Computed values

MgSnN2 [I-42d]
functional: r2SCAN
computed band-gap energy: 1.50 eV
expt.: MgSnN2 (alloy, Fm-3m): band gap = 2.3 eV

zircon-type LuVO4 [I41/amd]
functional: HSEsol
cell volume per atom: 12.5 Å³/atom
expt.: volume = 12.80 Å³/atom (298 K, diffraction)

orthorhombic intermetallic Fe2CuSn2 [Pmma]
functional: r2SCAN
B_0: 100 GPa

Ta2CrB2 [P4/mbm]
functional: PBEsol
E_f: -0.75 eV/atom

monoclinic GeV3O9 [Cc]
functional: r2SCAN+DMFT at 600 K
fractional character of one magnetic ion type at the poorer band-gap edge from DMFT: 30 %

LiCaPaF8 [I-4]
functional: r2SCAN
cell volume per atom: 13.7 Å³/atom

tetragonal Sr5B4SeO14 [P4/mnc]
functional: HSE06
computed band-gap energy: 4.23 eV

tetragonal intermetallic Sc2Mo [P4/nmm]
functional: PBEsol
B_0: 81 GPa

orthorhombic MgOsO4 (magnesium osmium oxide) [Cmmm], (0 1 0) facet
functional: r2SCAN
workfunction: 5.91 eV

A15 V3Ge [Pm-3n]
functional: PBEsol
PBEsol orientation-averaged coefficient of linear thermal expansion α at room temperature in the full quasiharmonic approximation: 8.1 ppm/°C
fraction of the positive contribution to thermal expansion canceled by modes with negative Grüneisen parameters at room temperature (PBEsol): 0.00 %

In2SbP [I-42d]
functional: r2SCAN+rVV10
B_0: 57 GPa

SrNi2GeAs [I4mm]
functional: r2SCAN
cell volume per atom: 17.7 Å³/atom